According to HSE, tetragonal LiCu2AsS4 in I-42m, #121 has a calculated E_g of 1.95 eV.
At the r²SCAN level, monoclinic intermetallic Ba2PdGa in P21/m, #11 shows a calculated E_g of 0.00 eV.
According to HSE, monoclinic Rb2NaLiYb4I12 in C2/m, #12 has a calculated E_g of 3.29 eV.
At the r²SCAN level, rhombohedral Fe32Ga4Al7Si21 (iron gallium aluminum silicide) in R3m, #160 shows a calculated E_g of 0.00 eV.
According to HSE, orthorhombic La4Y2Cu3P3O6 in Cmcm, #63 has a calculated E_g of 1.16 eV.
At the HSE level, tetragonal Y2ReO6 (yttrium rhenium oxide) in P42/mnm, #136 shows a calculated E_g of 1.61 eV.
According to HSE06 with spin-orbit coupling, stannite-type Cu2CdSiTe4 has a calculated E_g of 1.07 eV.
According to HSE, tetragonal Mg7MoSn8Sb16 (magnesium molybdenum tin antimonide) in P-4, #81 has a calculated E_g of 0.62 eV.
At the r²SCAN level, RbNbO3 in P42/m shows a calculated E_g of 3.22 eV.
According to HSE, tetragonal intermetallic VGa2Al in I-4m2, #119 has a calculated E_g of 0.00 eV.
According to r2SCANh, orthorhombic Cu4Mg8Al3SiSe16 in Cmm2, #35 has a calculated E_g of 1.34 eV.
According to HSE, rhombohedral MgGeWN4 in R3, #146 has a calculated E_g of 3.66 eV.
At the HSE level, hexagonal ZrNiGe (zirconium nickel germanide) in P-62m, #189 shows a calculated E_g of 0.00 eV.
At the r2SCAN+rVV10 level, orthorhombic NaTlTa2O7 (sodium thallium tantalum oxide) in Imma, #74 shows a calculated E_g of 1.54 eV.
According to DD-RSH-CAM, NaTiS4 in C2/c has a calculated E_g of 1.86 eV.
At the HSE level, trigonal actinium oxide in P-3m1, #164 shows a calculated E_g of 4.95 eV.
At the DD-r2SCANH with spin-orbit coupling level, orthorhombic In3Al7Sb10 (indium aluminum antimonide) in C222, #21 shows a calculated E_g of 1.43 eV.
At the r²SCAN level, hexagonal RhCu3H (rhodium copper hydride) in P63mc, #186 shows a calculated E_g of 0.00 eV.
According to r2SCANh, tetragonal Zn16PbSn8Si7P32 in P-4, #81 has a calculated E_g of 2.01 eV.
At the QSGW level, TeSe2 in C2 shows a calculated E_g of 1.36 eV.
According to r²SCAN, orthorhombic BeAl2SnN4 (beryllium aluminum tin nitride) in Pmn21, #31 has a calculated E_g of 3.05 eV.
At the HSE level, orthorhombic potassium phosphate tribasic in Pnma, #62 shows a calculated E_g of 6.23 eV.
At the r²SCAN level, hexagonal KZr5Se6 (potassium zirconium selenide) in P-6m2, #187 shows a calculated E_g of 0.00 eV.
According to HSE, tetragonal terbium pyrogermanate in P41212, #92 (remark: 4f levels left out) has a calculated E_g of 5.78 eV.
According to HSE, triclinic Hg11RuTe4S8 in P1, #1 has a calculated E_g of 0.00 eV.
At the HSE level, cubic perovskite strontium germanate shows a calculated E_g of 2.13 eV. Experimentally, it has a band gap of 2.7 eV (cubic perovskite).
At the HSE level, CuO in P42/mmc shows a calculated E_g of 2.71 eV.
According to r²SCAN, triclinic Sr7Ru12O36(O2)2 in P1, #1 has a calculated E_g of 0.63 eV.
At the HSE level, rhombohedral InGaS3 (indium gallium sulfide) in R3m, #160 shows a calculated E_g of 2.02 eV. Experiment gives InGaS3 (P61) a band gap of 2.73 eV (imaging spectroscopic ellipsometry).
At the DD-r2SCANH with spin-orbit coupling level, orthorhombic HfSn3O8 (hafnium tin oxide) in Cmmm, #65 shows a calculated E_g of 4.83 eV.
According to r²SCAN, trigonal intermetallic Co6ZnGa5 in P-3m1, #164 has a calculated E_g of 0.00 eV.
According to HSE, ilmenite-type magnesium metastannate (treated as non-magnetic) has a calculated E_g of 4.59 eV. Experiment gives MgSnO3 (phase not stated) an optical gap of 3.38 eV (film, direct allowed, spray-deposited from 1:1 Mg:Sn solution, annealed at 500 C, Tauc plot).